Relaxed structures from a DFT study of F on Se's site in PbSe (Fm-3m)

They can include metastable forms and reference structures, such as a clean host or a free molecule. Learned potentials proposed many of the starting structures, and made any amorphous part.

A periodic cell (FPb27Se26, charge +1), relaxed in r2SCAN+rVV10:
54
Lattice="9.2109 0 -9.2109 0 9.2109 -9.2109 9.2109 9.2109 0" pbc="T T T"
Pb 18.347 15.346 -15.394
Se 9.26 9.195 -15.305
Pb 15.197 12.325 -15.333
Se 15.389 15.36 -15.288
F 12.732 12.686 -14.896
Pb 12.298 12.327 -12.437
Pb 6.131 6.179 -12.289
Pb 12.241 6.165 -12.293
Pb 9.17 9.208 -12.321
Se 12.347 9.23 -12.265
Pb 15.324 9.213 -12.307
Pb 18.366 12.28 -12.312
Se 9.272 6.156 -12.238
Se 6.197 9.246 -12.226
Se 9.282 12.306 -12.241
Se 15.411 12.316 -12.224
Se 12.349 15.36 -12.25
Pb 9.164 6.135 -9.256
Pb 15.324 6.162 -9.25
Pb 6.1 9.205 -9.252
Pb 12.235 9.177 -9.296
Pb 9.143 12.274 -9.282
Pb 15.315 12.279 -9.263
Pb 12.236 15.343 -9.287
Se 9.268 3.077 -9.156
Se 12.33 6.13 -9.154
Se 6.188 6.155 -9.155
Se 3.12 9.192 -9.165
Se 9.26 9.219 -9.164
Se 12.331 12.271 -9.211
Se 9.263 15.354 -9.161
Se 15.397 9.236 -9.149
Se 6.186 12.307 -9.145
Pb 12.16 12.21 -6.262
Pb 9.092 3.053 -6.172
Pb 12.258 6.099 -6.163
Pb 6.128 6.162 -6.18
Pb 3.01 9.076 -6.2
Pb 9.126 9.173 -6.184
Pb 15.312 9.187 -6.182
Se 6.246 3.079 -6.106
Se 9.271 6.129 -6.093
Se 3.117 6.212 -6.098
Se 6.16 9.229 -6.08
Se 12.325 9.152 -6.1
Se 9.21 12.272 -6.093
Pb 6.132 3.081 -3.082
Pb 9.169 6.159 -3.095
Pb 12.239 9.184 -3.11
Se 3.109 3.077 -2.964
Se 6.198 6.164 -3.014
Se 9.276 9.235 -3.027
Pb 3.035 3.052 -0.114
Pb 9.157 9.203 -0.05

A periodic cell (FPb27Se26, charge +1), relaxed in r2SCAN+rVV10:
54
Lattice="9.2109 0 -9.2109 0 9.2109 -9.2109 9.2109 9.2109 0" pbc="T T T"
Pb 15.398 15.365 -18.385
Pb 12.267 12.253 -18.26
F 11.815 11.968 -15.823
Se 9.184 9.213 -15.413
Pb 9.386 12.251 -15.379
Se 15.304 15.375 -15.399
Pb 9.251 6.178 -15.312
Pb 6.224 9.223 -15.305
Pb 12.32 9.238 -15.323
Se 9.181 12.264 -12.353
Se 9.176 6.126 -12.344
Se 6.094 9.219 -12.331
Se 12.233 9.224 -12.34
Se 15.301 12.279 -12.336
Se 12.238 15.378 -12.329
Pb 9.25 3.086 -12.235
Pb 6.202 6.154 -12.23
Pb 12.337 6.179 -12.192
Pb 3.127 9.226 -12.207
Pb 9.242 9.205 -12.241
Pb 15.406 9.23 -12.235
Pb 6.22 12.299 -12.213
Pb 12.329 12.306 -12.169
Pb 9.257 15.365 -12.243
Se 9.155 3.058 -9.274
Se 9.157 9.209 -9.271
Se 15.29 9.211 -9.25
Se 12.249 12.282 -9.324
Se 9.159 15.33 -9.265
Pb 6.198 3.085 -9.181
Se 6.081 6.128 -9.249
Se 12.222 6.129 -9.223
Pb 3.119 6.175 -9.177
Pb 9.241 6.161 -9.188
Pb 0.018 9.191 -9.201
Se 3.013 9.213 -9.241
Pb 6.193 9.207 -9.186
Pb 12.323 9.199 -9.197
Se 6.072 12.266 -9.244
Pb 9.226 12.281 -9.203
Se 6.141 3.084 -6.188
Se 9.202 6.129 -6.202
Se 3.035 6.225 -6.184
Se 6.088 9.222 -6.191
Se 12.242 9.16 -6.186
Se 9.102 12.283 -6.176
Pb 6.24 6.178 -6.095
Pb 12.348 6.29 -6.08
Pb 9.235 9.199 -6.111
Pb 6.258 12.304 -6.106
Pb 3.2 3.143 -6.024
Se 3.024 3.086 -3.078
Se 6.096 6.141 -3.118
Se 9.176 9.212 -3.135

A periodic cell (FPb27Se26, charge +1), relaxed in r2SCAN+rVV10 with forces of up to 0.12 eV/Å left:
54
Lattice="9.2109 0 -9.2109 0 9.2109 -9.2109 9.2109 9.2109 0" pbc="T T T"
Pb 15.118 12.35 -15.39
F 12.755 12.851 -15.393
Pb 18.334 15.327 -15.412
Se 9.246 9.186 -15.312
Se 15.393 15.368 -15.303
Se 9.258 6.137 -12.251
Pb 12.215 6.139 -12.315
Pb 9.135 9.186 -12.334
Se 12.322 9.217 -12.252
Pb 18.33 12.259 -12.329
Se 12.332 15.34 -12.259
Pb 15.306 15.371 -12.314
Se 6.181 9.24 -12.236
Se 9.257 12.285 -12.233
Pb 12.22 12.266 -12.246
Se 15.38 12.306 -12.239
Pb 9.14 6.126 -9.27
Pb 12.21 9.146 -9.281
Pb 6.081 9.198 -9.27
Pb 9.095 12.259 -9.268
Se 12.318 12.273 -9.285
Pb 15.325 12.274 -9.286
Pb 12.219 15.357 -9.306
Se 9.253 3.073 -9.16
Se 6.176 6.149 -9.166
Se 12.326 6.125 -9.181
Se 3.111 9.199 -9.177
Se 9.247 9.212 -9.173
Se 15.383 9.226 -9.169
Se 9.251 15.344 -9.177
Se 6.155 12.302 -9.148
Pb 9.076 3.045 -6.18
Pb 12.258 6.049 -6.209
Pb 6.119 6.162 -6.202
Pb 2.999 9.052 -6.215
Pb 9.104 9.158 -6.202
Pb 15.283 9.192 -6.198
Pb 12.129 12.169 -6.219
Se 6.224 3.08 -6.108
Se 9.262 6.113 -6.105
Se 3.114 6.181 -6.11
Se 6.154 9.235 -6.098
Se 12.323 9.198 -6.104
Se 9.196 12.261 -6.105
Pb 6.105 3.059 -3.096
Pb 9.145 6.135 -3.128
Pb 6.085 9.201 -3.13
Pb 12.217 9.162 -3.132
Se 3.095 3.07 -3.013
Se 6.181 6.147 -3.038
Se 9.256 9.214 -3.04
Pb 3.018 3.054 -0.119
Pb 6.097 6.152 -0.075
Pb 9.14 9.192 -0.065

A periodic cell (FPb64Se63, charge +1), relaxed in r2SCAN+rVV10:
128
Lattice="-12.2813 0 12.2813 0 12.2813 12.2813 -12.2813 12.2813 0" pbc="T T T"
Pb -6.124 6.138 0.021
Pb -12.277 12.269 0.01
Se -2.925 3.068 3.089
Pb -0.06 3.066 3.076
Se -6.132 6.13 3.093
Se -9.192 9.335 3.09
Pb -9.203 12.206 3.08
Pb -15.344 12.251 3.091
Se -12.271 12.267 3.091
Se -9.187 12.275 6.149
Se -12.266 15.349 6.148
Se -6.129 3.073 6.156
Pb -12.262 6.138 6.162
Se -9.188 6.128 6.152
Pb -6.118 6.144 6.164
Se -3.051 6.138 6.164
Pb -15.332 9.21 6.175
Se -12.257 9.208 6.161
Pb -9.188 9.218 6.177
Se -6.119 9.206 6.164
Pb -3.052 9.21 6.173
Pb -18.399 12.28 6.166
Se -15.33 12.284 6.165
Pb -12.264 12.279 6.162
Pb -6.117 12.267 6.167
Pb -15.329 15.354 6.177
Pb -12.274 18.423 6.163
Se -9.193 15.352 9.137
Pb -15.336 6.146 9.232
Se -12.258 6.138 9.232
Se -6.121 6.139 9.231
Pb -9.191 6.157 9.232
Pb -18.393 9.209 9.232
Se -15.328 9.208 9.237
Pb -12.268 9.212 9.232
Se -9.188 9.211 9.234
Pb -6.112 9.209 9.232
Se -3.047 9.21 9.237
Se -18.402 12.283 9.232
Pb -15.332 12.274 9.236
Se -12.259 12.281 9.228
Pb -9.194 12.279 9.208
Se -6.123 12.281 9.236
Pb -3.054 12.274 9.232
Pb -12.272 15.348 9.205
Pb -18.391 15.354 9.237
Se -15.333 15.352 9.235
Pb -6.137 15.352 9.231
Pb -15.335 18.428 9.232
Se -12.258 18.416 9.232
Pb -9.192 18.411 9.228
Pb -12.269 21.489 9.23
Se -9.195 3.066 9.36
Pb -9.211 3.063 12.224
Pb -9.213 15.338 12.233
Se -12.278 3.066 12.286
Se -15.332 6.138 12.309
Pb -12.268 6.139 12.298
Se -9.19 6.125 12.303
Se -18.407 9.209 12.308
Pb -15.337 9.213 12.299
Se -12.264 9.202 12.303
Pb -9.198 9.192 12.294
Se -6.125 9.211 12.307
Se -21.476 12.265 12.293
Pb -18.406 12.278 12.299
Se -15.338 12.282 12.309
Pb -12.274 12.271 12.293
Se -9.194 12.277 12.307
Pb -6.127 12.278 12.298
Se -3.058 12.279 12.307
Pb -15.366 15.35 12.298
Se -12.265 15.346 12.301
Se -6.135 15.347 12.312
Se -18.421 15.35 12.302
Pb -18.406 18.423 12.291
Se -15.333 18.417 12.308
Pb -12.272 18.416 12.295
Se -9.194 18.405 12.317
Pb -15.337 21.491 12.299
Se -12.263 21.482 12.301
Se -12.261 6.127 15.377
Pb -15.332 6.16 15.375
Se -9.189 9.092 15.378
Pb -18.387 9.219 15.377
Se -15.331 9.213 15.378
Pb -12.272 9.192 15.369
Pb -9.208 12.233 15.359
Se -18.415 12.275 15.377
Pb -15.357 12.281 15.373
Se -12.259 12.275 15.371
Se -6.136 12.287 15.374
Pb -12.335 15.34 15.357
Pb -6.159 15.345 15.364
Pb -18.531 15.385 15.404
Se -15.431 15.356 15.378
Se -9.185 15.352 15.383
Pb -21.452 18.34 15.394
Se -18.4 18.424 15.38
Pb -15.338 18.415 15.376
Se -12.25 18.407 15.372
Pb -9.204 18.391 15.362
Pb -18.412 21.494 15.377
Se -15.337 21.49 15.379
Pb -12.295 21.485 15.369
F -21.044 15.712 15.807
Pb -21.444 15.383 18.316
Se -12.257 9.211 18.441
Se -15.329 12.282 18.444
Pb -12.266 12.279 18.44
Se -9.19 12.285 18.432
Se -12.254 15.347 18.432
Pb -9.202 15.345 18.409
Se -18.399 15.357 18.449
Pb -15.334 15.353 18.433
Se -21.465 18.423 18.447
Se -15.328 18.42 18.446
Pb -21.468 21.494 18.436
Se -18.4 21.493 18.444
Pb -18.382 18.444 18.463
Se -12.26 12.278 21.51
Pb -12.299 15.348 21.498
Se -15.339 15.351 21.512
Se -18.404 18.419 21.517
Se -21.47 21.486 21.511
Pb -21.475 24.53 21.502
Pb -15.35 15.348 24.55
Pb -21.479 21.482 24.551

A periodic cell (FPb64Se63, charge +1), relaxed in r2SCAN+rVV10:
128
Lattice="-12.2813 0 12.2813 0 12.2813 12.2813 -12.2813 12.2813 0" pbc="T T T"
Se -12.3 12.282 3.048
Pb -6.08 3.08 3.087
Se -2.994 3.073 3.053
Se -6.166 6.139 3.062
Pb -9.215 6.172 3.07
Se -9.231 9.336 3.056
Se -6.163 3.078 6.127
Se -9.229 6.138 6.121
Pb -6.155 6.148 6.137
Se -3.093 6.139 6.122
Pb -0.022 6.141 6.126
Se -12.3 9.212 6.117
Pb -9.23 9.221 6.141
Se -6.166 9.213 6.127
Pb -3.09 9.211 6.126
Se -15.372 12.285 6.118
Pb -12.303 12.275 6.132
Se -9.231 12.292 6.127
Pb -6.154 12.28 6.135
Se -12.284 15.346 6.123
Pb -15.34 15.353 6.136
Pb -9.204 3.077 6.203
Pb -9.213 15.352 6.199
Se -9.227 15.355 9.068
Pb -6.158 3.074 9.229
Se -12.306 6.137 9.192
Pb -9.234 6.14 9.218
Se -6.17 6.139 9.198
Pb -3.096 6.141 9.196
Se -15.381 9.21 9.19
Pb -12.315 9.205 9.188
Se -9.241 9.211 9.194
Pb -6.163 9.213 9.202
Se -3.099 9.208 9.191
Pb -0.034 9.205 9.188
Se -18.452 12.286 9.197
Pb -15.38 12.278 9.191
Se -12.307 12.281 9.187
Pb -9.233 12.258 9.201
Se -6.17 12.285 9.197
Pb -3.097 12.275 9.192
Pb -12.319 15.35 9.193
Se -15.381 15.351 9.194
Se -12.309 18.419 9.191
Se -9.241 3.073 9.29
Pb -0.036 12.263 12.25
Se -12.309 3.068 12.262
Se -15.375 6.139 12.267
Pb -12.308 6.149 12.26
Se -9.236 6.143 12.277
Pb -6.16 6.145 12.269
Se -18.451 9.214 12.273
Pb -15.379 9.207 12.257
Se -12.305 9.208 12.263
Pb -9.233 9.207 12.252
Se -6.169 9.215 12.272
Pb -3.098 9.207 12.257
Se -21.518 12.284 12.268
Pb -18.434 12.276 12.265
Se -15.378 12.281 12.262
Pb -12.307 12.277 12.261
Se -9.236 12.293 12.274
Pb -6.163 12.279 12.268
Se -3.096 12.283 12.262
Se -18.448 15.349 12.281
Pb -15.375 15.35 12.252
Se -12.293 15.352 12.276
Pb -9.225 15.357 12.302
Se -6.174 15.355 12.287
Pb -3.084 15.352 12.282
Se -15.375 18.42 12.266
Pb -12.308 18.419 12.258
Se -9.234 18.417 12.276
Pb -6.159 18.429 12.272
Se -12.304 21.487 12.264
Pb -9.233 21.496 12.269
Pb -21.545 15.326 12.406
F -21.95 15.063 14.896
Pb -15.348 6.142 15.339
Se -12.291 6.142 15.33
Pb -9.22 6.199 15.345
Se -9.229 9.089 15.338
Pb -18.426 9.223 15.343
Se -15.374 9.212 15.331
Pb -12.316 9.207 15.335
Pb -6.126 9.219 15.343
Pb -21.522 12.345 15.325
Se -18.44 12.291 15.334
Pb -15.364 12.259 15.336
Se -12.291 12.293 15.331
Pb -9.216 12.308 15.35
Se -6.165 12.298 15.339
Pb -3.074 12.29 15.335
Pb -24.435 15.324 15.303
Se -15.501 15.355 15.344
Pb -12.268 15.357 15.343
Se -9.24 15.355 15.33
Se -18.436 18.432 15.34
Se -12.291 18.416 15.333
Pb -15.364 18.455 15.34
Se -15.369 21.498 15.33
Pb -12.298 21.495 15.335
Pb -18.369 15.355 15.356
Se -12.302 9.212 18.4
Pb -9.23 9.216 18.44
Se -15.372 12.284 18.4
Pb -12.304 12.275 18.402
Se -9.231 12.296 18.401
Pb -6.154 12.285 18.419
Se -18.433 15.357 18.418
Pb -15.356 15.353 18.448
Se -12.286 15.351 18.395
Se -21.511 18.432 18.413
Pb -18.431 18.433 18.421
Se -15.372 18.423 18.404
Pb -12.301 18.426 18.408
Se -18.446 21.496 18.409
Pb -15.369 21.496 18.408
Se -12.307 12.282 21.469
Pb -9.234 12.289 21.491
Pb -12.293 15.35 21.483
Pb -18.405 15.355 21.498
Se -15.37 15.351 21.481
Se -18.449 18.423 21.479
Pb -15.373 18.424 21.479
Pb -21.514 18.453 21.484
Se -21.522 21.498 21.479
Pb -18.445 21.496 21.484

A periodic cell (FPb27Se26, charge +1), relaxed in r2SCAN+rVV10:
54
Lattice="9.2109 0 -9.2109 0 9.2109 -9.2109 9.2109 9.2109 0" pbc="T T T"
Pb 15.401 15.395 -18.388
Se 9.152 9.215 -15.41
Se 15.289 15.379 -15.401
Pb 9.246 6.174 -15.308
Pb 6.188 9.239 -15.306
Pb 12.279 9.332 -15.277
Pb 9.418 12.237 -15.303
F 11.817 11.775 -15.148
Se 15.283 12.285 -12.353
Se 9.154 6.13 -12.338
Se 6.08 9.226 -12.328
Se 12.222 9.223 -12.325
Pb 6.213 12.31 -12.253
Se 9.167 12.269 -12.348
Se 12.219 15.365 -12.345
Pb 9.207 3.084 -12.227
Pb 6.183 6.17 -12.236
Pb 12.324 6.203 -12.227
Pb 3.108 9.214 -12.208
Pb 9.223 9.2 -12.223
Pb 15.397 9.227 -12.237
Pb 12.297 12.297 -12.226
Pb 9.236 15.377 -12.239
Se 9.157 3.06 -9.271
Se 6.072 6.143 -9.256
Se 12.221 6.144 -9.254
Se 9.15 9.214 -9.26
Se 15.283 9.229 -9.251
Se 6.073 12.289 -9.279
Se 12.241 12.295 -9.282
Se 9.155 15.337 -9.266
Pb 6.205 3.101 -9.186
Pb 3.11 6.203 -9.178
Pb 9.24 6.158 -9.169
Pb 0.024 9.214 -9.19
Se 3.001 9.233 -9.232
Pb 6.177 9.223 -9.174
Pb 12.322 9.225 -9.179
Pb 9.229 12.298 -9.195
Se 6.119 3.097 -6.197
Se 9.183 6.131 -6.193
Se 3.021 6.158 -6.188
Se 12.22 9.128 -6.181
Se 6.063 9.239 -6.188
Se 9.085 12.286 -6.19
Pb 3.188 3.169 -6.098
Pb 6.224 6.197 -6.098
Pb 12.331 6.267 -6.093
Pb 9.218 9.199 -6.094
Pb 6.231 12.314 -6.122
Se 6.075 6.147 -3.128
Se 9.154 9.21 -3.125
Se 3.012 3.08 -3.005
Pb 3.111 3.104 -0.066

A periodic cell (FPb27Se26, net moment 1 μB), relaxed in HSE06:
54
Lattice="9.2109 0 -9.2109 0 9.2109 -9.2109 9.2109 9.2109 0" pbc="T T T"
Pb 12.275 15.291 -15.359
Se 9.25 9.171 -15.321
Pb 15.245 12.334 -15.321
Se 15.397 15.392 -15.285
F 12.847 12.767 -14.787
Pb 12.313 12.334 -12.391
Pb 6.134 6.18 -12.286
Pb 12.246 6.163 -12.302
Pb 9.176 9.222 -12.333
Se 12.345 9.22 -12.267
Pb 15.313 9.218 -12.318
Se 9.27 12.299 -12.256
Se 9.274 6.161 -12.241
Se 6.203 9.236 -12.222
Se 15.425 12.313 -12.212
Se 12.349 15.392 -12.238
Pb 9.161 6.13 -9.259
Pb 15.301 6.139 -9.253
Pb 12.222 9.178 -9.295
Pb 9.129 12.267 -9.291
Pb 12.224 15.334 -9.268
Se 9.24 3.061 -9.186
Se 12.327 6.129 -9.16
Se 6.184 6.161 -9.151
Se 3.104 9.169 -9.173
Pb 6.086 9.224 -9.244
Se 9.249 9.198 -9.176
Se 15.384 9.217 -9.153
Se 6.17 12.299 -9.155
Se 12.331 12.264 -9.208
Pb 15.3 12.283 -9.24
Se 9.252 15.347 -9.173
Pb 9.11 3.05 -6.218
Pb 6.117 6.164 -6.173
Pb 2.999 9.074 -6.213
Pb 9.127 9.178 -6.198
Pb 15.297 9.211 -6.181
Pb 12.179 12.192 -6.241
Pb 9.152 15.333 -6.194
Se 6.233 3.091 -6.081
Se 9.263 6.13 -6.098
Se 3.12 6.22 -6.093
Se 12.321 9.136 -6.103
Se 6.158 9.22 -6.078
Se 9.215 12.267 -6.093
Pb 6.139 3.086 -3.069
Pb 9.167 6.141 -3.118
Pb 12.239 9.214 -3.123
Pb 9.182 12.284 -3.123
Se 3.131 3.092 -2.979
Se 6.201 6.171 -3.012
Se 9.272 9.218 -3.041
Pb 2.993 3.05 -0.104
Pb 9.144 9.196 -0.066

A periodic cell (FPb27Se26, charge +1), relaxed in DD-RSH-CAM:
54
Lattice="9.2109 0 -9.2109 0 9.2109 -9.2109 9.2109 9.2109 0" pbc="T T T"
Pb 18.353 15.352 -15.395
Se 9.26 9.192 -15.307
Pb 15.204 12.333 -15.323
Se 15.392 15.366 -15.287
F 12.797 12.726 -14.833
Pb 12.306 12.334 -12.43
Pb 6.129 6.174 -12.291
Pb 12.24 6.177 -12.289
Pb 9.171 9.207 -12.319
Se 12.343 9.236 -12.262
Pb 18.365 12.279 -12.314
Se 9.275 6.15 -12.24
Se 6.198 9.252 -12.227
Se 9.288 12.302 -12.245
Se 15.413 12.31 -12.222
Se 12.351 15.365 -12.243
Pb 9.167 6.132 -9.252
Pb 12.235 9.178 -9.291
Pb 9.139 12.274 -9.283
Pb 15.316 12.279 -9.264
Pb 12.235 15.35 -9.278
Se 9.265 3.076 -9.16
Se 12.334 6.141 -9.151
Se 3.118 9.191 -9.166
Pb 6.101 9.206 -9.249
Se 9.262 9.217 -9.164
Se 15.394 9.233 -9.156
Se 12.331 12.278 -9.201
Se 9.26 15.356 -9.165
Se 6.183 6.15 -9.15
Se 6.179 12.302 -9.137
Pb 12.143 12.187 -6.279
Pb 9.034 3.056 -6.177
Pb 12.269 6.131 -6.151
Pb 6.132 6.176 -6.181
Pb 3.01 9.026 -6.2
Pb 9.13 9.176 -6.185
Pb 15.318 9.185 -6.187
Se 6.207 3.078 -6.103
Se 9.275 6.141 -6.093
Se 3.124 6.183 -6.09
Se 6.163 9.236 -6.082
Se 12.335 9.154 -6.091
Se 9.22 12.28 -6.096
Pb 6.142 3.075 -3.069
Pb 9.166 6.15 -3.1
Pb 6.107 9.201 -3.101
Pb 12.234 9.184 -3.104
Se 3.111 3.078 -3.006
Se 6.192 6.144 -3.022
Se 9.27 9.233 -3.031
Pb 3.029 3.055 -0.174
Pb 9.157 9.203 -0.051
Pb 6.109 6.151 -0.044

A periodic cell (FPb27Se26, net moment 1 μB), relaxed in DD-RSH-CAM:
54
Lattice="9.2109 0 -9.2109 0 9.2109 -9.2109 9.2109 9.2109 0" pbc="T T T"
Pb 12.277 15.273 -15.357
Se 9.248 9.17 -15.323
Pb 15.226 12.334 -15.318
Se 15.394 15.392 -15.286
F 12.859 12.779 -14.774
Pb 12.316 12.334 -12.41
Pb 6.136 6.18 -12.285
Pb 12.248 6.165 -12.299
Pb 9.178 9.221 -12.331
Se 12.343 9.222 -12.27
Pb 15.315 9.218 -12.316
Se 9.273 12.298 -12.26
Se 9.273 6.16 -12.243
Se 6.2 9.238 -12.224
Se 15.425 12.313 -12.212
Se 12.348 15.392 -12.241
Pb 9.162 6.13 -9.258
Pb 12.223 9.176 -9.294
Pb 9.13 12.268 -9.29
Pb 12.226 15.334 -9.266
Se 9.238 3.06 -9.188
Se 12.324 6.128 -9.159
Pb 15.303 6.14 -9.25
Se 6.181 6.16 -9.152
Se 3.101 9.169 -9.175
Pb 6.088 9.223 -9.242
Se 9.247 9.198 -9.178
Se 15.381 9.217 -9.154
Se 6.167 12.298 -9.152
Se 12.327 12.263 -9.219
Pb 15.303 12.284 -9.239
Se 9.25 15.346 -9.174
Pb 9.125 3.049 -6.214
Pb 6.12 6.165 -6.171
Pb 3 9.092 -6.211
Pb 9.127 9.177 -6.197
Pb 15.3 9.211 -6.179
Pb 12.179 12.192 -6.241
Pb 9.154 15.333 -6.193
Se 6.23 3.091 -6.083
Se 9.264 6.13 -6.1
Se 3.119 6.218 -6.093
Se 12.318 9.126 -6.106
Se 6.154 9.222 -6.08
Se 9.204 12.265 -6.097
Pb 6.142 3.086 -3.066
Pb 9.17 6.142 -3.116
Pb 12.242 9.214 -3.12
Pb 9.183 12.285 -3.119
Se 3.129 3.092 -2.982
Se 6.199 6.17 -3.014
Se 9.271 9.219 -3.043
Pb 2.996 3.049 -0.089
Pb 9.145 9.196 -0.064

A periodic cell (FPb27Se26, charge +1), relaxed in HSE06:
54
Lattice="9.2109 0 -9.2109 0 9.2109 -9.2109 9.2109 9.2109 0" pbc="T T T"
Pb 18.347 15.353 -15.397
Se 9.262 9.193 -15.304
Pb 15.229 12.331 -15.329
Se 15.395 15.365 -15.285
F 12.771 12.707 -14.859
Pb 12.3 12.332 -12.406
Pb 6.127 6.174 -12.293
Pb 12.235 6.176 -12.289
Pb 9.168 9.207 -12.323
Se 12.347 9.233 -12.255
Pb 18.361 12.276 -12.313
Se 9.273 6.152 -12.236
Se 6.2 9.249 -12.224
Se 9.285 12.305 -12.241
Se 15.414 12.314 -12.221
Se 12.352 15.365 -12.24
Pb 9.165 6.131 -9.255
Pb 6.097 9.205 -9.253
Pb 12.233 9.175 -9.294
Pb 9.138 12.273 -9.287
Pb 15.315 12.276 -9.267
Pb 12.234 15.351 -9.285
Se 9.266 3.075 -9.158
Se 6.189 6.153 -9.152
Se 3.121 9.192 -9.165
Se 9.263 9.218 -9.162
Se 15.398 9.232 -9.15
Se 12.336 12.274 -9.197
Se 9.262 15.354 -9.162
Se 12.335 6.138 -9.15
Se 6.185 12.304 -9.141
Pb 12.142 12.19 -6.281
Pb 9.036 3.054 -6.177
Pb 6.132 6.174 -6.185
Pb 12.264 6.15 -6.156
Pb 3.008 9.026 -6.201
Pb 9.127 9.173 -6.186
Pb 15.317 9.183 -6.188
Se 6.211 3.078 -6.101
Se 9.275 6.138 -6.092
Se 3.126 6.185 -6.089
Se 6.169 9.232 -6.079
Se 12.336 9.166 -6.09
Se 9.224 12.275 -6.091
Pb 6.138 3.075 -3.074
Pb 9.164 6.154 -3.102
Pb 6.106 9.206 -3.102
Pb 12.233 9.182 -3.106
Se 3.113 3.077 -3.002
Se 6.194 6.154 -3.019
Se 9.275 9.231 -3.026
Pb 3.028 3.054 -0.171
Pb 9.155 9.203 -0.052
Pb 6.107 6.155 -0.046

A periodic cell (FPb27Se26, atomic moments summing to 0.3 μB), relaxed in HSE06:
54
Lattice="9.2109 0 -9.2109 0 9.2109 -9.2109 9.2109 9.2109 0" pbc="T T T"
Pb 12.274 15.292 -15.36
Se 9.25 9.172 -15.32
Pb 15.246 12.333 -15.323
Se 15.395 15.391 -15.285
F 12.845 12.766 -14.789
Pb 12.311 12.333 -12.39
Pb 6.134 6.18 -12.286
Pb 12.245 6.163 -12.3
Pb 9.176 9.222 -12.332
Se 12.346 9.219 -12.264
Pb 15.315 9.219 -12.316
Se 9.268 12.302 -12.256
Se 9.271 6.162 -12.239
Se 6.201 9.236 -12.223
Se 15.424 12.314 -12.214
Se 12.349 15.391 -12.24
Pb 9.161 6.13 -9.258
Pb 15.3 6.141 -9.252
Pb 12.222 9.176 -9.293
Pb 9.13 12.267 -9.29
Pb 12.226 15.332 -9.267
Se 9.237 3.059 -9.189
Se 12.325 6.128 -9.161
Se 6.185 6.162 -9.153
Se 3.104 9.169 -9.174
Pb 6.086 9.225 -9.244
Se 9.248 9.199 -9.177
Se 15.385 9.216 -9.152
Se 6.17 12.3 -9.157
Se 12.332 12.261 -9.209
Pb 15.299 12.282 -9.239
Se 9.252 15.348 -9.174
Pb 9.11 3.051 -6.219
Pb 6.12 6.163 -6.174
Pb 3 9.076 -6.211
Pb 9.128 9.177 -6.197
Pb 15.298 9.211 -6.181
Pb 12.179 12.193 -6.241
Pb 9.153 15.332 -6.193
Se 6.231 3.089 -6.079
Se 9.263 6.129 -6.098
Se 3.123 6.22 -6.09
Se 12.32 9.138 -6.103
Se 6.161 9.22 -6.077
Se 9.214 12.264 -6.091
Pb 6.139 3.087 -3.068
Pb 9.167 6.143 -3.119
Pb 12.24 9.214 -3.122
Pb 9.183 12.283 -3.123
Se 3.133 3.09 -2.981
Se 6.197 6.176 -3.015
Se 9.273 9.218 -3.04
Pb 2.991 3.051 -0.104
Pb 9.144 9.197 -0.065
